In3As2P (P3m1) / TPSS (remark: doubtful: so small a gap may close between the k-points) / theoretical band gap Eg 0.1 eV [experiment: In3As2P (alloy, F-43m): band gap = 0.7 eV (0 K, transmission edge and photoluminescence)]
Sn2Cd2SeTe3 (Pmm2) / rev-vdW-DF2 / ρ_calc 6.631 g/cm^3 / mean nearest-neighbor separation 2.995 angstrom / cell parameter a 4.320 angstrom / b lattice parameter 12.34 angstrom / lattice parameter c 4.340 angstrom / mean bond length between the Cd site and its 3 nearest neighbours 3.021 angstrom